Calculated properties

r2SCAN+rVV10 predicts that SnSc2Te4 (R-3m) (remark: without LO-TO splitting) has a highest optical phonon frequency at Γ of 242 cm⁻¹. PET-OMat-S (machine-learned potential) predicts that Cs4CrPtF12 (R-3m) (remark: without LO-TO splitting) has a highest optical phonon frequency at Γ of 602 cm⁻¹. DFT-r2SCAN predicts that rock-salt RbI (remark: without LO-TO splitting) has a highest optical phonon frequency at Γ of 75 cm⁻¹. Measurements on RbI (Fm-3m) find a highest zone-centre phonon of 76 cm⁻¹ (film, far-infrared transmission). rev-vdW-DF2 predicts that WS3 (Pm-3m) (ε_biax = +2.4% in the (111) plane) (remark: without LO-TO splitting) has a highest optical phonon frequency at Γ of 366 cm⁻¹. SevenNet-l3i5 (machine-learned potential) predicts that LiAu7O4 (C2/m) (remark: without LO-TO splitting) has a highest optical phonon frequency at Γ of 652 cm⁻¹. DFT-PBE gives sinoite (Si2N2O) (+2% strain along [100], no Poisson relaxation) (remark: without LO-TO splitting) a highest optical phonon frequency at Γ of 1007 cm⁻¹. PET-OMat-S (machine-learned potential) predicts that a 2D sheet of WTeSe (+0.75% equibiaxial in-plane strain) (remark: without LO-TO splitting) has a highest optical phonon frequency at Γ of 273 cm⁻¹. DFT (LDA) predicts that R8 Si (remark: without LO-TO splitting) has a highest optical phonon frequency at Γ of 485 cm⁻¹. Experiment gives Si (Fd-3m) a highest zone-centre phonon of 523 cm⁻¹ (298 K, Raman scattering).